Calculated properties

Mg2H3(BH4) (space group C2) was studied in r2SCAN meta-GGA, where its net spin moment equals 0.0 μ_B/atom. Within r2SCAN+D4, SiPH6Br (space group Cm) is found to have a net spin moment of 0.0 μ_B/atom. YMgPd (space group P-62m) was studied in DFT (PBE), where its D_calc equals 5.55 g/cm^3, its formation energy ΔE_cp relative to the most competing phases equals -25 meV/atom, its energy of cohesion equals 3.82 eV atom⁻¹ and its DOS at the Fermi level equals 0.89 per eV per atom. Within r2SCAN meta-GGA, IrO2 (space group P42/mnm) is found to have a modulus of rigidity of 108.5 GPa and a Young's modulus E of 290 GPa. Within r2SCAN meta-GGA, Li2MoO4 (space group C2) is found to have an incompressibility of 44 GPa, a modulus of rigidity of 16 GPa and a Young's modulus E of 44 GPa. Within r2SCAN meta-GGA, MnBe4Al (space group F-43m) is found to have a D_calc of 3.41 g/cm^3, a formation energy ΔE_cp relative to the most competing phases of -44 meV/atom and a DOS at the Fermi level of 0.35 per eV per atom. When SrNi12B6 (R-3m) is measured, the volume is 10.42 Å³/atom (diffraction). SrNi12B6 (space group R-3m) was studied in DFT (PBE), where its mean atomic volume equals 10 Å3/atom. CuCr2O7 (space group P2_1) was studied in r2SCAN+U, where its net spin moment equals 0.1 μ_B/atom. Na3Ni3PtO8 (space group C2/m) was studied in r2SCAN+U (remark: the magnetic order is undecided), where its maximum local moment m_max equals 1.14 Bohr magnetons, its magnetisation μ_0M equals 0.07 T and its FM stabilisation energy against the most favourable competing order equals -1 meV per magnetic atom. PtGe2O6 (space group P4_2/mnm) was studied in HSE06 hybrid DFT, where its calculated minimum direct band gap equals 3.46 eV. Within r2SCAN meta-GGA, Ba2Ce2O5 (space group Ima2) is found to have an enthalpy of formation of -3.2 eV atom⁻¹. Within r2SCAN+U+rVV10, MnTiI4 (space group P-3m1) is found to have an enthalpy of formation of -0.9 eV atom⁻¹. In experiments on LiNbWO6 (P-421m), the volume is 11.29 Å³/atom (diffraction). Within r2SCAN meta-GGA, LiNbWO6 (space group P-42_1m) is found to have a mean atomic volume of 11 Å3/atom. VSb2O5 (space group C2/c) was studied in DFT (PBE), where its net spin moment equals 0.0 μ_B/atom. Within r2SCAN meta-GGA, Cs2Ti2Si2O9 (space group P-3m1) is found to have a D_calc of 2.87 g/cm^3, a formation energy ΔE_cp relative to the most competing phases of 81 meV/atom and an energy of cohesion of 5.97 eV atom⁻¹. Within r2SCAN+D4, GeH4 (space group P-43m) is found to have a net spin moment of 0.0 μ_B/atom. Within r2SCAN+U+rVV10, Mn2F5 (space group P-1) is found to have a net spin moment of 0.0 μ_B/atom. Cs3FeCl5 (space group Cmcm) was studied in r2SCAN+U, where its calculated minimum direct band gap equals 3.32 eV. FeVF6 (space group R-3) was studied in r2SCAN meta-GGA, where its maximum local moment m_max equals 4.05 Bohr magnetons and its magnetisation μ_0M equals 0.81 T. Within r2SCAN+rVV10, NiTa2Se3S2 (space group Cmcm) is found to have an enthalpy of formation of -0.9 eV atom⁻¹. Mg2MnN2 (space group I4/mmm) was studied in r2SCAN meta-GGA, where its maximum local moment m_max equals 3.22 Bohr magnetons, its magnetisation μ_0M equals 0.00 T, its abs(P(E_F)) equals 0.0 % and its FM stabilisation energy against the most favourable competing order equals -91 meV per magnetic atom. Within r2SCAN meta-GGA, LaMn2Ni3 (space group P6/mmm) (remark: the magnetic order is undecided) is found to have a net spin moment of 1.4 μ_B/atom. α-CuGaO2 was studied in an optimally tuned hybrid (PBE-based), where its optimally tuned short-range exact-exchange fraction equals 26.1 % and its Wannier spread Ω of the orbital used for tuning equals 0.96 Å². Within PBEsol+DMFT at 600 K with U = 7.2 eV and no U on the anions, Fe3O4 (space group I4_1/amd) (u: 7.2, double counting: following, kelvin: 600) is found to have a magnetic-ion share of the DMFT DOS at the gap edge where that share is smaller (0 if gapless or if a wide band sets the gap) of 32 %.